compound  space group  case  observed  functional  volume [Å³/atom]
Li2Ga2Se3Te  P3m1  -  -  DFT (LDA)  22.4
SnGeSi6  R3m  -  -  DFT-PBEsol  22.0
L10 PdFe  P4/mmm  -  -  DFT-r2SCAN  13.7
Li2AuSb  F-43m  uniaxially strained by +2.4% along [111]  unstrained Li2AuSb (F-43m): volume 16.71 Å³/atom (diffraction)  DFT-PBEsol  17.5
Pd2HgAg  C2/m  -  -  DFT-r2SCAN  16.8
Cd2SSe  P3m1  -  -  DFT-PBE  28.3
LaScAl2O6  I-42m  1.5 GPa  -  DFT-PBE  10.3
Sn2ZrTiO6  Pmm2  uniaxially strained by -3% along [010]  -  MACE-MPA-0 (machine-learned potential)  15.0